Computed values

## SbOF (P212121, orthorhombic)
r²SCAN+D4 results
volume: 17.1 Å³ per atom
measured: SbOF (Pnma): volume = 16.62 Å³/atom (diffraction)

## Al4Cd3MgAc2 (P-4m2, tetragonal)
DFT-PBEsol results
volume: 23.7 Å³ per atom

## MgAg2GeTe4 (I-42m, tetragonal)
r²SCAN+rVV10 results
volume: 31.5 Å³ per atom

## Al2Nb7Sc3 (P4/mmm, tetragonal)
DFT-r2SCAN results
volume: 18.9 Å³ per atom

## hexagonal GeSb2Te4
r²SCAN+rVV10 results
volume: 31.1 Å³ per atom

## NaCuF4 (I4/mcm)
DFT-r2SCAN results
volume: 11.9 Å³ per atom

## Ag3ZrTeI5 (Cm)
r²SCAN+rVV10 results
volume: 34.5 Å³ per atom

## HfGeTe4 (Cmc21, orthorhombic)
rev-vdW-DF2 results
volume: 29.4 Å³ per atom
measured: volume = 29.03 Å³/atom (290 K, diffraction)

## LuNa2S2 (P-3m1, trigonal)
r²SCAN+rVV10 results
volume: 25.2 Å³ per atom

## CuBe (P213)
DFT-r2SCAN results
volume: 9.8 Å³ per atom
measured: CuBe (Pm-3m): volume = 9.82 Å³/atom (diffraction)

## NiCoSi4 (P4/mmm, tetragonal)
DFT-r2SCAN results
volume: 12.6 Å³ per atom

## Zn3Pt8Si5 (Pm, monoclinic)
DFT-r2SCAN results
volume: 15.2 Å³ per atom

## ScCuS2 (P63mc, hexagonal)
DFT-r2SCAN results
volume: 18.1 Å³ per atom
measured: ScCuS2 (P3m1): volume = 18.40 Å³/atom (diffraction)

## LaBi3Ge3Se3S9 (Cc)
DFT-r2SCAN results
volume: 25.2 Å³ per atom

## Ba4NiO5 (P4/nmm)
DFT-r2SCAN results
volume: 18.7 Å³ per atom

## CuO (P2/m)
r²SCAN+U results
volume: 10.7 Å³ per atom
measured: CuO (C2/c): volume = 10.13 Å³/atom (diffraction)

## Bi3SbS6 (R-3m, rhombohedral)
r²SCAN+rVV10 results
volume: 25.8 Å³ per atom

## MoOS (R3m, rhombohedral)
r²SCAN+rVV10 results
volume: 14.2 Å³ per atom

## TiZr15Zn16N32 (Pm, monoclinic)
DFT-r2SCAN results
volume: 13.4 Å³ per atom

## Al2O (Fm-3m)
DFT-r2SCAN results
volume: 15.2 Å³ per atom

## CuSi2P3 (P31)
r²SCAN+rVV10 results
volume: 17.7 Å³ per atom

## Co3Fe (P63/mmc, hexagonal)
DFT-r2SCAN results
volume: 11.1 Å³ per atom

## Mg2GeS3 (P-3m1, trigonal)
HSE06+D3 results
volume: 17.6 Å³ per atom

## PdFeCa2H6 (P-3m1, trigonal)
DFT-r2SCAN results
volume: 10.4 Å³ per atom

## HfO2 (Pca21)
DFT-HSE06 results
volume: 11.1 Å³ per atom
measured: HfO2 (P21/c): volume = 11.53 Å³/atom (diffraction)

## InZn (R-3m, rhombohedral)
r²SCAN+rVV10 results
volume: 20.1 Å³ per atom

## WLi2O4 (P2/c, monoclinic)
DFT-r2SCAN results
volume: 10.5 Å³ per atom
measured: WLi2O4 (C2/c): volume = 10.36 Å³/atom (diffraction)

## AlGaNb2Ti4H2 (Amm2, orthorhombic)
DFT-PBEsol results
volume: 13.3 Å³ per atom

## ZnZr2Si2As2 (P-4m2, tetragonal)
DFT-PBEsol results
volume: 17.9 Å³ per atom

## InF3 (R-3c)
r²SCAN+rVV10 results
volume: 13.9 Å³ per atom
measured: volume = 15.19 Å³/atom (diffraction)

## IrSi2 (Cmce, orthorhombic)
rev-vdW-DF2 results
volume: 15.1 Å³ per atom

## Zr2ScB4N (R3m, rhombohedral)
DFT-r2SCAN results
volume: 10.6 Å³ per atom